Calculated properties

PBEsol predicts that Cd2Sn2As2BiSb (C2) (+1.2% uniaxial strain along [100]) (remark: without LO-TO splitting) has a maximum zone-center phonon frequency (no LO-TO splitting) of 199 cm-1.
r2SCAN+D3(BJ) predicts that OsCa2O6 (P-3) (remark: without LO-TO splitting) has a maximum zone-center phonon frequency (no LO-TO splitting) of 826 cm-1.
PBEsol gives Ga5As4Sb (R3m) (at 3 GPa) (remark: without LO-TO splitting) a maximum zone-center phonon frequency (no LO-TO splitting) of 277 cm-1.
rVV10 predicts that LiH2N (P-42_1m) (remark: without LO-TO splitting) has a maximum zone-center phonon frequency (no LO-TO splitting) of 3306 cm-1. When LiH2N (tetragonal lithium amide, I-4) is measured, the highest zone-centre phonon is 3324 cm⁻¹ (powder, Raman microscopy).
PET-OMat-S (machine-learned potential) predicts that In4AgNi (P4/mmm) (at 6 GPa) (remark: without LO-TO splitting) has a maximum zone-center phonon frequency (no LO-TO splitting) of 205 cm-1.
HSE06 gives Ta2NbWRu2 (Cmmm) (at 20 GPa) (remark: without LO-TO splitting) a maximum zone-center phonon frequency (no LO-TO splitting) of 276 cm-1.
PBEsol gives PtRbO6Cl (P312) (+1% uniaxial strain along [0001]) (remark: without LO-TO splitting) a maximum zone-center phonon frequency (no LO-TO splitting) of 727 cm-1.
HSE06 predicts that PtB (I4/mmm) (remark: without LO-TO splitting) has a maximum zone-center phonon frequency (no LO-TO splitting) of 969 cm-1.
PET-OMat-S (machine-learned potential) predicts that TaHf3O (Pm-3m) (+4.5% uniaxial strain along [110]) (remark: without LO-TO splitting) has a maximum zone-center phonon frequency (no LO-TO splitting) of 507 cm-1.
MACE-MPA-0 (machine-learned potential) predicts that SnZn2Ba2As (P-6m2) (remark: without LO-TO splitting) has a maximum zone-center phonon frequency (no LO-TO splitting) of 183 cm-1.
PET-OMAD-S (machine-learned potential) gives NbSi2 (Cmcm) (remark: without LO-TO splitting) a maximum zone-center phonon frequency (no LO-TO splitting) of 445 cm-1.
HSE06 predicts that AuPdRhZr (Pmmm) (-1.6% uniaxial strain along [010]) (remark: without LO-TO splitting) has a maximum zone-center phonon frequency (no LO-TO splitting) of 203 cm-1.